stannite copper cadmium germanium selenide, +2.4% uniaxial deformation along [110]; r2SCAN; volume per atom: 23.3 Å3/atom
CZGS in Ama2, -3% biaxial strain parallel to (001); PET-MAD-S 1.6 (machine-learned potential); E_strain: 9.515 meV per atom; average in-plane stress (tensile positive): -2.797 GPa
Fe4CoAl5 in P4/mmm; MACE-MPA-0 (machine-learned potential); lowest ω_opt(Γ) (< 0 if imaginary): 107.0 cm^-1
CuNbO3 in C2/m, +4.5% uniaxial deformation along [100]; PBEsol; E_strain: 5.563 meV per atom; uniaxial stress σ (positive in tension): 3.246 GPa
stannite Cu2ZnGeTe4, (110)-plane biaxial strain: +1%, cell clamped out of plane; PBEsol; E_strain: 1.535 meV per atom; average in-plane stress (tensile positive): 1.278 GPa
La4GeAsTe2 in P2/m; HSE06; lowest ω_opt(Γ) (< 0 if imaginary): 67.60 cm^-1
Zr4SnS7Se3 in P3m1; PET-OMAD-S+D3(BJ) (machine-learned potential); C44: 18.47 GPa; Voigt-Reuss-Hill Poisson ratio ν_VRH: 0.232
lithium gallium sulfide in Fdd2; PET-OMat-S (machine-learned potential); volume per atom: 20.5 Å3/atom [experiment: LiGaS2 (Pna21): volume 20.01 Å³/atom (diffraction)]